Computed values

At the GGA-PBE level, 3C-Ag shows a unit-cell edge length a of 4.146 Å. Measurements on Ag (Fm-3m) find a = 4.079 Å (fcc, X-ray diffraction). At the GGA-PBE level, a (111) slab of blue gold (AuIn₂) (film thickness 3.8 Å) (remark: doubtful: it includes the strain energy of another functional's geometry) shows a surface energy γ of 0.47 J/m^2. According to GGA-PBEsol, WPdSi (P6̄2m) has a calculated band gap of 0.00 eV. According to GGA-PBE, a KLi₂PS₄(100) slab (I4̄2m) (film thickness 13.0 Å) has an avg. NN distance r_NN of 2.304 Å, a film thickness measured between the outermost atomic centers of 12.26 Å and a closest atom–atom distance of 2.033 Å. According to GGA-PBE, ZrBe (C2/m) (remark: doubtful: the cell and its end members may not have kept one structure) has a mixing enthalpy (reference states: Be and Zr, both in space group P63/mmc) of 26.81 meV per atom. According to GGA-PBE, an isolated sheet of BP has an average in-plane Young's modulus of the sheet of 135.6 N/m. At the GGA-PBEsol level, a Cd-on-Al substitution in AlN (Cmc2₁) (6.25% Cd-doped, under +3% (101̄0) epitaxial strain) shows a net spin magnetisation per cell of 0.999 μ_B and a largest atomic spin magnetic moment of 0.150 μ_B. At the r²SCAN level, alpha-Ge shows a modulus of rigidity (Hill average) of 55.06 GPa, a Young's modulus E in the Hill approximation of 131.3 GPa, an elastic tensor component C11 of 125.7 GPa, an elastic tensor component C12 of 43.92 GPa, an elastic tensor component C44 of 67.23 GPa and a Poisson's ratio from the Hill-averaged bulk and shear moduli of 0.193. In experiments on it, the shear modulus is 52 GPa (300 K, sqrt(C44(C11-C12)/2) from single-crystal constants), the Young's modulus is 131.1 GPa (298 K), the C11 is 126 GPa (cubic, single crystal), the C12 is 48.3 GPa (single crystal, 300 K), the C44 is 67.7 GPa (diamond, single crystal, 300 K) and the Poisson's ratio is 0.207 (isotropic average of measured elastic constants).